{"compound": "Cu1 Nb2", "space_group": "I4/mcm", "method": "DFT-PBEsol", "remark": "without LO-TO splitting", "highest zone-center phonon [cm-1]": 312}
{"compound": "ZrNbC2", "space_group": "R3m", "method": "DFT-PBEsol", "density of states within about 0.2 eV of the Fermi level [states/eV per atom]": 0.520, "mean Fermi velocity [10⁵ m/s]": 2.918, "shear modulus (Hill average) [GPa]": 108.3, "Young's modulus (Hill average) [GPa]": 285.1, "elastic constant C11 [GPa]": 448.5, "elastic constant C12 [GPa]": 147.4, "lab value": "Zr0.5Nb0.5C (alloy, Fm-3m): Young's modulus 451 GPa (before irradiation)"}
{"compound": "Ge2 Ir1 Mg4 Rh1", "space_group": "P6̄m2", "method": "MACE-MPA-0 (machine-learned potential)", "lowest optical phonon at the zone centre (negative if imaginary) [cm⁻¹]": 78.38}
{"compound": "Pb3 Se4 Zn1", "space_group": "P4/mmm", "method": "hybrid DFT (HSE06)", "lowest optical phonon at the zone centre (negative if imaginary) [cm⁻¹]": -122.1}
{"compound": "Ba1 O8 Sb2 Zr1", "space_group": "P3̄m1", "method": "SevenNet-l3i5 (machine-learned potential)", "formation energy [eV/atom]": -2.00}
{"compound": "Heusler ZrRu₂Sn", "method": "DFT (r2SCAN)", "density of states within about 0.2 eV of the Fermi level [states/eV per atom]": 0.087}
{"compound": "C4 Hf1 V3", "space_group": "Pm3̄m", "method": "GFN1-xTB (tight binding)", "bulk modulus [GPa]": 228}
{"compound": "aluminum antimonide", "space_group": "F4̄3m", "system": "under biaxial strain of -3.6% in the (001) plane, other dimensions fixed", "method": "DFT-PBEsol", "remark": "without LO-TO splitting", "highest zone-center phonon [cm-1]": 342, "lab value": "unstrained AlSb (F-43m): highest zone-centre phonon 319 cm⁻¹ (infrared reststrahlen reflectivity)"}
{"compound": "ordered Ga₀.₂₅Al₀.₇₅N", "space_group": "Amm2", "method": "DFT (r2SCAN)", "volume [Å³/atom]": 10.7}
{"compound": "As4 Be1 Sn2 Zn1", "space_group": "I4̄2m", "method": "LMBJ", "hole mass (harmonic mean over directions) [m_e]": 0.164}
{"compound": "silver indium telluride", "space_group": "R3m", "method": "vdW-DF-cx", "elastic Debye temperature [K]": 121.2, "lab value": "AgInTe2 (I-42d): Debye temperature 155.9 K (extrapolated to 0 K)"}
{"compound": "In3PSb2", "space_group": "P3m1", "method": "DFT-PBEsol", "bulk modulus [GPa]": 48}
{"compound": "Ba1 Mg1 O2", "space_group": "Cmcm", "method": "TASK", "hole mass (harmonic mean over directions) [m_e]": 1.505}
{"compound": "zirconium mononitride", "space_group": "P6̄2m", "method": "DFT-PBEsol", "remark": "without LO-TO splitting", "highest zone-center phonon [cm-1]": 676}
{"compound": "Hg1 Na2 Se2", "space_group": "I4/mmm", "system": "under biaxial strain of -1.6% in the (001) plane", "method": "GW (G0W0 from r2SCAN)", "theoretical smallest direct gap [eV]": 3.075}
{"compound": "wurtzite zinc(II) oxide", "space_group": "P6₃mc", "system": "under biaxial strain of +1.6% in the (112̄0) plane", "method": "DFT (r2SCAN)", "strain normal to the (11-20) plane [%]": -1.715}
{"compound": "Ba2 O4 W1", "space_group": "I4/mmm", "method": "hybrid DFT (HSE06)", "density of states within about 0.2 eV of the Fermi level [states/eV per atom]": 0.228, "shear modulus (Hill average) [GPa]": 65.91, "Young's modulus (Hill average) [GPa]": 170.7, "elastic constant C11 [GPa]": 316.7, "elastic constant C12 [GPa]": 95.69, "elastic constant C13 [GPa]": 69.07}
{"compound": "ordered NaIn₀.₅Ga₀.₅Te₂", "space_group": "I4̄2m", "method": "hybrid DFT (HSE06)", "lowest optical phonon at the zone centre (negative if imaginary) [cm⁻¹]": 40.72}
{"compound": "Al1 La2 Zn3", "space_group": "Cm", "method": "PET-OMAD-S (machine-learned potential)", "bulk modulus [GPa]": 56}
{"compound": "Ba2Mg2P2O", "space_group": "I4/mmm", "method": "PBEsol on HSE06 bands + SOC", "electron mobility at 300 K (mean over directions) [cm²/(V s)]": 179.5, "electron mobility at 300 K (in the basal plane) [cm²/(V s)]": 244.2, "electron mobility at 300 K (along c) [cm²/(V s)]": 50.18, "hole mobility at 300 K (mean over directions) [cm²/(V s)]": 43.57, "hole mobility at 300 K (in the basal plane) [cm²/(V s)]": 59.27, "hole mobility at 300 K (along c) [cm²/(V s)]": 12.16}
{"compound": "ordered Zn₀.₇₅Hg₀.₂₅Se", "space_group": "Cm", "method": "Stillinger-Weber (force field)", "volume [Å³/atom]": 24.0}
{"compound": "C1 Si3", "space_group": "C2/m", "system": "under biaxial strain of -0.75% in the (001) plane", "method": "GFN1-xTB (tight binding)", "density of states within about 0.2 eV of the Fermi level [states/eV per atom]": 0.323, "energy relative to the unstrained cell [meV/atom]": 1.004, "mean in-plane stress, positive in tension [GPa]": -1.299}
{"compound": "K1 Li2 S4 Sb1", "space_group": "I4̄2m", "system": "shear strain of +4.5% between the [110] and [001] directions", "method": "DFT (r2SCAN)", "static dielectric constant": 7.4}
{"compound": "silver arsenide", "space_group": "Pm3̄m", "method": "DFT-PBEsol", "volume [Å³/atom]": 29.4}